According to r2SCAN meta-GGA, Ni2SeS in Cmm2 has a max. phonon frequency of 340 cm-1, a phonon band centre of 194 cm-1, a TD derived from the average phonon frequency of 372 K, a widest phononic band gap of 38 cm-1, a ZPE of 36.0 meV/atom and a specific isochoric heat capacity cv at T = 298 K of 0.400 J/g·K.
At the r2SCAN meta-GGA level, LaSn in #63 shows a max. phonon frequency of 143 cm-1, a phonon band centre of 99 cm-1, a TD derived from the average phonon frequency of 189 K, a widest phononic band gap of 0 cm-1, a ZPE of 18.4 meV/atom and a specific isochoric heat capacity cv at T = 298 K of 0.190 J/g·K.
According to r²SCAN+U, Al2VO5 in #63 has a max. phonon frequency of 923 cm-1, a highest longitudinal-optic mode frequency at the Brillouin zone centre of 921 cm-1, a phonon band centre of 453 cm-1, a TD derived from the average phonon frequency of 870 K, a widest phononic band gap of 0 cm-1 and a ZPE of 84.3 meV/atom.
At the r²SCAN+rVV10 level, Zn2SnSe4 in #121 shows a max. phonon frequency of 250 cm-1, a highest longitudinal-optic mode frequency at the Brillouin zone centre of 250 cm-1, a phonon band centre of 148 cm-1, a TD derived from the average phonon frequency of 283 K, a widest phononic band gap of 7 cm-1 and a ZPE of 27.5 meV/atom.
According to r²SCAN+rVV10, TeS2 in #5 has a max. phonon frequency of 421 cm-1, a highest longitudinal-optic mode frequency at the Brillouin zone centre of 414 cm-1, a phonon band centre of 179 cm-1, a TD derived from the average phonon frequency of 344 K, a widest phononic band gap of 88 cm-1 and a ZPE of 33.3 meV/atom.
According to r2SCAN meta-GGA, CaTa2O3(PO4)2 in #15 has a max. phonon frequency of 1214 cm-1, a highest longitudinal-optic mode frequency at the Brillouin zone centre of 1213 cm-1, a phonon band centre of 459 cm-1, a TD derived from the average phonon frequency of 880 K, a widest phononic band gap of 70 cm-1 and a ZPE of 85.3 meV/atom.
At the r2SCAN meta-GGA level, LaCuO3 in #57 shows a max. phonon frequency of 680 cm-1, a highest longitudinal-optic mode frequency at the Brillouin zone centre of 680 cm-1, a phonon band centre of 329 cm-1, a TD derived from the average phonon frequency of 632 K, a widest phononic band gap of 0 cm-1 and a ZPE of 61.2 meV/atom.
At the r²SCAN+rVV10 level, LiBaSb in #194 shows a max. phonon frequency of 348 cm-1, a highest longitudinal-optic mode frequency at the Brillouin zone centre of 348 cm-1, a phonon band centre of 153 cm-1, a TD derived from the average phonon frequency of 293 K, a widest phononic band gap of 93 cm-1 and a ZPE of 28.4 meV/atom.
According to r2SCAN meta-GGA, Sr2CuO2Cl2 in #139 has a max. phonon frequency of 556 cm-1, a highest longitudinal-optic mode frequency at the Brillouin zone centre of 553 cm-1, a phonon band centre of 214 cm-1, a TD derived from the average phonon frequency of 411 K, a widest phononic band gap of 0 cm-1 and a ZPE of 39.9 meV/atom.
At the r2SCAN meta-GGA level, half-Heusler ScRhTe shows a max. phonon frequency of 260 cm-1, a highest longitudinal-optic mode frequency at the Brillouin zone centre of 249 cm-1, a phonon band centre of 165 cm-1, a TD derived from the average phonon frequency of 317 K, a widest phononic band gap of 33 cm-1 and a ZPE of 30.8 meV/atom.
At the r2SCAN meta-GGA level, GaCr3TiSe8 in #160 shows a max. phonon frequency of 328 cm-1, a highest longitudinal-optic mode frequency at the Brillouin zone centre of 325 cm-1, a phonon band centre of 178 cm-1, a TD derived from the average phonon frequency of 342 K, a widest phononic band gap of 10 cm-1 and a ZPE of 33.1 meV/atom.
According to r²SCAN+rVV10, LaAg3Se3 in #148 has a max. phonon frequency of 198 cm-1, a highest longitudinal-optic mode frequency at the Brillouin zone centre of 192 cm-1, a phonon band centre of 105 cm-1, a TD derived from the average phonon frequency of 201 K, a widest phononic band gap of 20 cm-1 and a ZPE of 19.5 meV/atom.
According to r²SCAN+rVV10, rhombohedral YOCl has a max. phonon frequency of 580 cm-1, a highest longitudinal-optic mode frequency at the Brillouin zone centre of 580 cm-1, a phonon band centre of 267 cm-1, a TD derived from the average phonon frequency of 512 K, a widest phononic band gap of 24 cm-1 and a ZPE of 49.7 meV/atom.
According to r2SCAN meta-GGA, CaSbF5 in #14 has a max. phonon frequency of 555 cm-1, a highest longitudinal-optic mode frequency at the Brillouin zone centre of 555 cm-1, a phonon band centre of 241 cm-1, a TD derived from the average phonon frequency of 463 K, a widest phononic band gap of 6 cm-1 and a ZPE of 44.9 meV/atom.
According to r²SCAN+rVV10, Bi3In3Se8 in #166 has a max. phonon frequency of 189 cm-1, a phonon band centre of 101 cm-1, a TD derived from the average phonon frequency of 193 K, a widest phononic band gap of 0 cm-1, a ZPE of 18.7 meV/atom and a specific isochoric heat capacity cv at T = 298 K of 0.213 J/g·K.
According to r2SCAN meta-GGA, Y2GeO4(CO3) in #2 has a max. phonon frequency of 1519 cm-1, a highest longitudinal-optic mode frequency at the Brillouin zone centre of 1519 cm-1, a phonon band centre of 462 cm-1, a TD derived from the average phonon frequency of 885 K, a widest phononic band gap of 279 cm-1 and a ZPE of 85.8 meV/atom.
According to r2SCAN meta-GGA, SrBiO3 in #146 has a max. phonon frequency of 578 cm-1, a highest longitudinal-optic mode frequency at the Brillouin zone centre of 578 cm-1, a phonon band centre of 261 cm-1, a TD derived from the average phonon frequency of 501 K, a widest phononic band gap of 30 cm-1 and a ZPE of 48.5 meV/atom.
At the r²SCAN+U level, Co2Si(P2O7)2 in C2/c shows a max. phonon frequency of 1306 cm-1, a highest longitudinal-optic mode frequency at the Brillouin zone centre of 1306 cm-1, a phonon band centre of 529 cm-1, a TD derived from the average phonon frequency of 1014 K, a widest phononic band gap of 159 cm-1 and a ZPE of 98.3 meV/atom.
At the r2SCAN meta-GGA level, β-NaGaO2 shows a max. phonon frequency of 769 cm-1, a highest longitudinal-optic mode frequency at the Brillouin zone centre of 769 cm-1, a phonon band centre of 340 cm-1, a TD derived from the average phonon frequency of 652 K, a widest phononic band gap of 98 cm-1 and a ZPE of 63.2 meV/atom.
At the r2SCAN meta-GGA level, Ca4RuO6 in R-3c shows a max. phonon frequency of 644 cm-1, a phonon band centre of 316 cm-1, a TD derived from the average phonon frequency of 605 K, a widest phononic band gap of 0 cm-1, a ZPE of 58.7 meV/atom and a specific isochoric heat capacity cv at T = 298 K of 0.623 J/g·K.
According to r²SCAN+U, CrVO4-type VPO4 in Cmcm has a max. phonon frequency of 1166 cm-1, a highest longitudinal-optic mode frequency at the Brillouin zone centre of 1165 cm-1, a phonon band centre of 510 cm-1, a TD derived from the average phonon frequency of 977 K, a widest phononic band gap of 162 cm-1 and a ZPE of 94.8 meV/atom.
According to r2SCAN meta-GGA, Y2ScN3 in #164 has a max. phonon frequency of 604 cm-1, a phonon band centre of 317 cm-1, a TD derived from the average phonon frequency of 608 K, a widest phononic band gap of 0 cm-1, a ZPE of 59.0 meV/atom and a specific isochoric heat capacity cv at T = 298 K of 0.458 J/g·K.
At the r2SCAN meta-GGA level, Li4TaN3 in #73 shows a max. phonon frequency of 879 cm-1, a highest longitudinal-optic mode frequency at the Brillouin zone centre of 876 cm-1, a phonon band centre of 424 cm-1, a TD derived from the average phonon frequency of 813 K, a widest phononic band gap of 19 cm-1 and a ZPE of 78.8 meV/atom.
According to r2SCAN meta-GGA, CaAl2SiO6 in #9 has a max. phonon frequency of 1092 cm-1, a highest longitudinal-optic mode frequency at the Brillouin zone centre of 1091 cm-1, a phonon band centre of 479 cm-1, a TD derived from the average phonon frequency of 919 K, a widest phononic band gap of 17 cm-1 and a ZPE of 89.1 meV/atom. Measurements on CaAl2SiO6 (alloy, C2/c) find a Debye temperature of 820 K (calorimetric, T^3 law applied to the lowest-temperature adiabatic heat capacities).
At the r2SCAN meta-GGA level, weberite-type Sm3TaO7 in #20 shows a max. phonon frequency of 862 cm-1, a highest longitudinal-optic mode frequency at the Brillouin zone centre of 862 cm-1, a phonon band centre of 318 cm-1, a TD derived from the average phonon frequency of 610 K, a widest phononic band gap of 60 cm-1 and a ZPE of 59.2 meV/atom.
At the r2SCAN meta-GGA level, Mg5CdS6 in #12 shows a max. phonon frequency of 391 cm-1, a highest longitudinal-optic mode frequency at the Brillouin zone centre of 391 cm-1, a phonon band centre of 211 cm-1, a TD derived from the average phonon frequency of 404 K, a widest phononic band gap of 0 cm-1 and a ZPE of 39.2 meV/atom.
According to r2SCAN meta-GGA, Heusler ScPd2Al in Fm-3m has a max. phonon frequency of 309 cm-1, a phonon band centre of 161 cm-1, a TD derived from the average phonon frequency of 308 K, a widest phononic band gap of 36 cm-1, a ZPE of 29.9 meV/atom and a specific isochoric heat capacity cv at T = 298 K of 0.330 J/g·K.
According to r2SCAN meta-GGA, G-phase Hf6Co7Al16 has a max. phonon frequency of 414 cm-1, a phonon band centre of 240 cm-1, a TD derived from the average phonon frequency of 460 K, a widest phononic band gap of 25 cm-1, a ZPE of 44.6 meV/atom and a specific isochoric heat capacity cv at T = 298 K of 0.333 J/g·K.
According to r2SCAN meta-GGA, Ba4CrPa3O12 in #229 (remark: has imaginary modes; may be too low, without LO-TO splitting) has a max. phonon frequency of 606 cm-1.
At the r2SCAN meta-GGA level, ZnScAlS4 in #74 shows a max. phonon frequency of 437 cm-1, a highest longitudinal-optic mode frequency at the Brillouin zone centre of 437 cm-1, a phonon band centre of 236 cm-1, a TD derived from the average phonon frequency of 453 K, a widest phononic band gap of 0 cm-1 and a ZPE of 43.9 meV/atom.
According to r²SCAN+U, Ca6Ni5O15 in #4 has a max. phonon frequency of 684 cm-1, a phonon band centre of 361 cm-1, a TD derived from the average phonon frequency of 692 K, a widest phononic band gap of 7 cm-1, a ZPE of 67.1 meV/atom and a specific isochoric heat capacity cv at T = 298 K of 0.640 J/g·K.
According to r2SCAN meta-GGA, A15 W has a max. phonon frequency of 248 cm-1, a phonon band centre of 156 cm-1, a TD derived from the average phonon frequency of 299 K, a widest phononic band gap of 0 cm-1, a ZPE of 29.0 meV/atom and a specific isochoric heat capacity cv at T = 298 K of 0.129 J/g·K. When W (Im-3m) is measured, the Debye temperature is 405 K (calorimetric, low-temperature limit).